Calculated properties

Ga2SnBr8 (C2/m) was studied in optB86b-vdW, where its mean atomic volume equals 33.8 A^3/atom. Tl3SnS4 (I-43m) was studied in r²SCAN, where its enthalpy of formation equals -0.40 eV per atom. Li7O2Br3 (I4/mmm) was studied in GGA-PBE, where its volumetric mass density equals 2.62 g/cm³, its signed distance to the hull of all other phases (positive above) equals 172 meV atom⁻¹ and its crystal binding energy relative to isolated atoms equals 3.34 eV per atom. Sc4TiNi2Si (Ima2) was studied in GGA-PBE, where its mean atomic volume equals 18.2 A^3/atom. Within r²SCAN, Mg5Ag8 (I4/m) is found to have a volumetric mass density of 6.97 g/cm³, a signed distance to the hull of all other phases (positive above) of 41 meV atom⁻¹, a crystal binding energy relative to isolated atoms of 2.56 eV per atom and a DOS(EF) of 0.28 per eV per atom. Within HSE, As2Se2S (Cm) is found to have a calculated direct band gap of 0.88 eV. Within GGA-PBE, ZnIn2S4 (I-42d) is found to have a mean atomic volume of 24.1 A^3/atom. Experimentally, ZnIn2S4 (R3m) has a volume of 22.65 Å³/atom (diffraction). Within r²SCAN, Mn3Cl2 (P-3m1) is found to have a calculated energy gap of 0.00 eV. Within r²SCAN, sodium yttrium carbonate (NaY(CO3)2) (I222) is found to have a mean atomic volume of 16.1 A^3/atom. Ba3Ge7S17 (P1) (compare: mixture) was studied in RPBE, where its V0 (RPBE) equals 32.07 A^3/atom and its RPBE enthalpy of formation ΔHf at 0 K equals -0.706 eV per atom. Within r²SCAN, Ti3C2 (P-3m1) is found to have an enthalpy of formation of -0.85 eV per atom. YRh2Pb (Fm-3m) was studied in GGA-PBE, where its net magnetic moment μ equals 0.00 μB per atom. Within r²SCAN, BaOs2P2 (I4/mmm) is found to have a volumetric mass density of 9.55 g/cm³, a signed distance to the hull of all other phases (positive above) of -131 meV atom⁻¹, a crystal binding energy relative to isolated atoms of 5.82 eV per atom and a DOS(EF) of 0.34 per eV per atom. SrCO3 (R3m) was studied in r²SCAN, where its mean atomic volume equals 12.8 A^3/atom. As measured, SrCO3 (Pnma) has a volume of 12.84 Å³/atom (diffraction). ordered Ba0.5Sr0.5HfO3 (I-42m) was studied in G₀W₀@r2SCAN (with r2SCAN's spin-orbit coupling added), where its calculated minimum direct band gap (G0W0+SOC) equals 6.04 eV and its calculated G0W0+SOC direct–fundamental gap difference equals 0.03 eV. paraelectric tin hypothiodiphosphate was studied in HSE, where its calculated energy gap equals 2.22 eV. Mg3V2O5 (C2/m) was studied in r²SCAN, where its mean atomic volume equals 9.5 A^3/atom. Within r²SCAN, Pb2TiReO6 (C2/m) is found to have an enthalpy of formation of -1.96 eV per atom. Within r2SCAN+rVV10, AlSeCl7 (P3) is found to have an enthalpy of formation of -1.07 eV per atom. K3OsN3 (C2/m) was studied in r2SCAN+rVV10, where its net magnetic moment μ equals 0.00 μB per atom. Within HSE, LiBS2O8 (C2) is found to have a calculated energy gap of 8.71 eV. Nb6CoRh (Pm-3) was studied in GGA-PBE, where its volumetric mass density equals 8.88 g/cm³, its signed distance to the hull of all other phases (positive above) equals 39 meV atom⁻¹, its crystal binding energy relative to isolated atoms equals 6.75 eV per atom and its DOS(EF) equals 0.74 per eV per atom. Within r²SCAN, Mn4CoGe4 (Pmm2) is found to have a volumetric mass density of 6.82 g/cm³, a crystal binding energy relative to isolated atoms of 3.80 eV per atom and a DOS(EF) of 0.479 per eV per atom. Ca2Zr3O8 (Pm) (no spin) was studied in r²SCAN, where its calculated direct band gap equals 4.39 eV.